DFT results

Task: estimate the r²SCAN result for Mo substituting for Ta in NaBi2TaO6 (R3) (1 in 4).
Answer: calculated maximum gap around the Fermi energy 1.802 eV and calculated gap between the highest occupied and lowest unoccupied levels 0.992 eV

Task: estimate the HISS result for Ti substituting for vanadium in Ca3V2O8 (C2/m) (1 in 8) (remark: doubtful).
Answer: calculated maximum gap around the Fermi energy 3.275 eV
Experimentally, undoped Ca3V2O8 (R3c) has a band gap of 3.55 eV (powder, UV-vis diffuse reflectance).

Task: estimate the DD-r²SCANH result for a neutral vacancy on the Ca sublattice in CaCO3 (P-1) (30-atom cell).
Answer: calculated maximum gap around the Fermi energy 5.669 eV, calculated gap between the highest occupied and lowest unoccupied levels 2.255 eV, total magnetic moment per cell 2 μB and largest local magnetic moment (spin contribution) 0.436 μB

Q: What does r²SCAN give for a neutral Pb vacancy (site 1 of 2) in Pb2TiSnO6 (R3) (30-atom cell)?
A: The calculated maximum gap around the Fermi energy is 2.193 eV and the calculated gap between the highest occupied and lowest unoccupied levels is 2.193 eV.

Q: What does HSE06 give for LaYO3 (R-3)?
A: The calculated maximum gap around the Fermi energy is 5.530 eV and the calculated gap between the highest occupied and lowest unoccupied levels is 5.530 eV.

Task: estimate the HSE06 result for alpha-V2O5 (Pmmn).
Answer: calculated maximum gap around the Fermi energy 3.400 eV and calculated gap between the highest occupied and lowest unoccupied levels 3.400 eV
Experimentally, V2O5 (Pmmn) has a band gap of 2.24 eV (orthorhombic, semiconducting state, below transition temperature).

Task: estimate the HSE06 result for a neutral vacancy on the N sublattice in ZrNH (F-43m) (48-atom cell).
Answer: calculated maximum gap around the Fermi energy 0.689 eV and calculated gap between the highest occupied and lowest unoccupied levels 0.000 eV

Task: estimate the DD-r²SCANH result for a neutral Al-on-In antisite defect in InAlN2 (P3m1) (36-atom cell).
Answer: calculated maximum gap around the Fermi energy 2.590 eV and calculated gap between the highest occupied and lowest unoccupied levels 2.590 eV
In the lab, Al0.5In0.5N (alloy, wurtzite, P63mc) shows an optical gap of 2.56 eV (film, sputtered on sapphire, degenerate n-type 10^20-10^21 cm-3, Burstein-Moss shifted).

Q: What does HSE06 give for a neutral Al-on-La antisite defect in La3VAlS7 (P63) (24-atom cell) (remark: not the ground state)?
A: The calculated maximum gap around the Fermi energy is 1.637 eV, the calculated gap between the highest occupied and lowest unoccupied levels is 1.637 eV, the total magnetic moment per cell is 6 μB and the largest local magnetic moment (spin contribution) is 2.502 μB.

Task: estimate the HSE06 result for Cl substituting for Se (site 2 of 2) in Pb8SSe6Te (Cmmm) (1 in 12).
Answer: calculated maximum gap around the Fermi energy 0.755 eV and calculated gap between the highest occupied and lowest unoccupied levels 0.000 eV

Task: estimate the PBEsol result for Au substituting for Al in AlN (F-43m) (1 in 16).
Answer: calculated maximum gap around the Fermi energy 2.414 eV and calculated gap between the highest occupied and lowest unoccupied levels 0.000 eV
In the lab, undoped AlN (zincblende, F-43m) shows a band gap of 5.4 eV (0 K).

Task: estimate the HSE06 result for Cd substituting for Al (site 1 of 2) in InAl3As2Sb2 (Cmm2) (1 in 12).
Answer: calculated maximum gap around the Fermi energy 0.999 eV and calculated gap between the highest occupied and lowest unoccupied levels 0.000 eV

Task: estimate the PBEsol0 result for a neutral vacancy on the Cd sublattice (site 2 of 2) in MgCd2Zn3Se6 (P3m1) (36-atom cell).
Answer: calculated maximum gap around the Fermi energy 0.923 eV and calculated gap between the highest occupied and lowest unoccupied levels 0.000 eV

Q: What does PBE0 give for Ag2GeTe3 (Cc) (remark: doubtful)?
A: The calculated maximum gap around the Fermi energy is 1.039 eV and the calculated gap between the highest occupied and lowest unoccupied levels is 1.039 eV.
As measured, Ag2GeTe3 (phase not stated) has a band gap of 0.25 eV (existence of the compound disputed).

Task: estimate the r²SCAN result for Al substituting for Ga (site 1 of 3) in InGa2As3 (Pmm2) (1 in 8).
Answer: calculated maximum gap around the Fermi energy 0.579 eV and calculated gap between the highest occupied and lowest unoccupied levels 0.579 eV

Q: What does optB88-vdW give for Pb substituting for Al (site 4 of 4) in Al3P2As (P-4m2) (1 in 24)?
A: The calculated maximum gap around the Fermi energy is 0.794 eV and the calculated gap between the highest occupied and lowest unoccupied levels is 0.000 eV.

Task: estimate the rVV10 result for Br substituting for Cl (1-fold site) in PtTeCl2 (P21/m) (1 in 16).
Answer: calculated maximum gap around the Fermi energy 1.165 eV and calculated gap between the highest occupied and lowest unoccupied levels 1.165 eV

Task: estimate the SOGGA result for a neutral vacancy on the O sublattice (site 2 of 2) in LuSi2TaO8 (I-4m2) (36-atom cell).
Answer: calculated maximum gap around the Fermi energy 1.681 eV and calculated gap between the highest occupied and lowest unoccupied levels 1.681 eV

Q: What does DD-r²SCANH give for vanadium substituting for In in InGaZnO4 (R3m) (1 in 4) (remark: doubtful)?
A: The calculated maximum gap around the Fermi energy is 3.570 eV.
In experiments on undoped InGaZnO4 (R-3m), the band gap is 3.27 eV (powder, optical gap).

Q: What does PBE0 give for S substituting for O (next to 1 W) in hexagonal WO3 (P63/mcm) (1 in 18)?
A: The calculated maximum gap around the Fermi energy is 2.921 eV and the calculated gap between the highest occupied and lowest unoccupied levels is 2.921 eV.
Measurements on undoped WO3 (P21/c) find a band gap of 2.7 eV.

Q: What does evGW@r²SCAN give for Cu2CoGeS4 (I-42m) (remark: not the ground state)?
A: The calculated maximum gap around the Fermi energy is 0.293 eV and the calculated gap between the highest occupied and lowest unoccupied levels is 0.293 eV.

Task: estimate the HSE06 result for a neutral vacancy on the Au sublattice in K3AuSe2 (R-3c) (24-atom cell).
Answer: calculated maximum gap around the Fermi energy 2.069 eV, calculated gap between the highest occupied and lowest unoccupied levels 0.841 eV and total magnetic moment per cell 1 μB

Q: What does rev-vdW-DF2 give for Si substituting for Sn (site 1 of 2) in SnS2 (R-3m) (1 in 12)?
A: The calculated maximum gap around the Fermi energy is 0.658 eV and the calculated gap between the highest occupied and lowest unoccupied levels is 0.658 eV.
As measured, undoped SnS2 (hexagonal, P-3m1) has a band gap of 2.22 eV (300 K).

Task: estimate the DD-RSH-CAM result for Cl substituting for O (2-fold site) in MnHfAs2O8 (I-4m2) (1 in 24) (remark: not the ground state).
Answer: calculated maximum gap around the Fermi energy 3.281 eV, calculated gap between the highest occupied and lowest unoccupied levels 3.281 eV, total magnetic moment per cell 14 μB and largest local magnetic moment (spin contribution) 4.579 μB